| Compound | Space group | expt. | Functional | Remark | Magnetic moment [μB/atom] |
|---|---|---|---|---|---|
| Ta2NiSe4 | P-3m1 | - | r2SCAN+rVV10 | - | 0.0 |
| RuScSr2O6 | I4/m | - | r2SCAN | - | 0.0 |
| AlMn2RbO6 | P-31m | - | r2SCAN+rVV10 | the magnetic order is undecided | 0.6 |
| ReCeB2 | Pnma | - | r2SCAN | - | 0.0 |
| C7H12N2Cl2 | Cmcm | - | r2SCAN+D4 | - | 0.0 |
| Nb2EuSrO6 | Cmmm | - | r2SCAN | the magnetic order is undecided | 0.7 |
| AuCsSe | I4/mmm | - | HSE06 | - | 0.0 |
| PdCdRb2Cl6 | Fm-3m | - | r2SCAN+rVV10 | - | 0.0 |
| Cu4CaP2 | P42/mnm | - | r2SCAN+rVV10 | - | 0.0 |
| BiCl3 | P21/c | - | r2SCAN+D4 | - | 0.0 |
| Al2FeMn | I4/mmm | Al2FeMn (alloy, Pm-3m): saturation moment per atom 0.44 μB (2 K, SQUID) | r2SCAN | - | 0.0 |
| Na5AlO4 | C2/c | - | PBE | - | 0.0 |
| NaKGeF6 | P4/nmm | - | r2SCAN | - | 0.0 |
| Co2TeO6 | P2 | - | r2SCAN+U | - | 0.0 |
| MoOI3 | P42/mnm | - | r2SCAN+rVV10 | - | 0.0 |
| Mn2MgLiTe4 | I-4 | - | r2SCAN | - | 1.1 |
| NaCN | R3m | - | r2SCAN | - | 0.0 |
| FeYAsN | Cmcm | - | r2SCAN | - | 0.0 |
| MgRb2SiS4 | I-42d | - | r2SCAN+rVV10 | - | 0.0 |
| BeNaSb | P-6m2 | - | r2SCAN | - | 0.0 |
| spinel Fe2CoO4 | Fd-3m | saturation moment per atom 0.529 μB (spinel) | HSE06 | - | 1.0 |
| P3N3Br10 | Cm | - | r2SCAN+rVV10 | - | 0.0 |
| Ca2YSbO6 | P21/c | - | PBE | - | 0.0 |
| BaPd4Sn2 | I4/mcm | - | PBE | - | 0.0 |